formula, space group, case, theory, remark, ΔEf [eV per atom], expt.
ordered Cs₀.₇₅Rb₁.₂₅O, Cm, "Cm configuration, 58% heteroatomic pairs", GGA-PBEsol, -, -1.02, -
AuInTe2, I4/mcm, -, LDA, doubtful: it includes the strain energy of another functional's geometry, 0.21, -
AlMn₂B₂ MAB phase, Cmmm, -, LDA, doubtful: it includes the strain energy of another functional's geometry, -0.54, -
MgZnGe2O6, R3, -, MACE-MPA-0+D3(BJ) (machine-learned potential), -, -2.09, -
Mg₆BSi₂, P6̄2m, -, r²SCAN, -, 0.03, -
Co2GeSi, P21/m, -, GGA-PBEsol, -, -0.45, -
AlTa₃C₂ MAX phase, -, -, WC, doubtful: it includes the strain energy of another functional's geometry, -0.64, -
hexagonal FeGe, -, -, GGA-PBEsol, -, -0.20, -
HgZnSe2, P3m1, -, LDA, doubtful: it includes the strain energy of another functional's geometry, -0.40, -
Ba2ZrTiO6, P4/mmm, -, WC, -, -3.45, -
ordered SnZr₀.₅Ti₀.₅O₃, R3m, -, r²SCAN, -, -2.54, -
CuTi, R3̄m, -, PET-MAD-S 1.6 (machine-learned potential), -, 0.12, "CuTi (P4/nmm): formation enthalpy -19.2 kJ/mol (powder, high-temperature calorimetry)"
PbHfSr₂O₆, P4/mmm, -, r²SCAN, -, -2.72, -
ZnCd₂SeTe₂, P3m1, -, GGA-PBE, -, -0.51, -
GaScZnO₄, R3m, -, GGA-PBEsol, -, -2.43, -
V₃Bi₃N₈, Pm, -, vdW-DF-C09, doubtful: it includes the strain energy of another functional's geometry, -0.30, -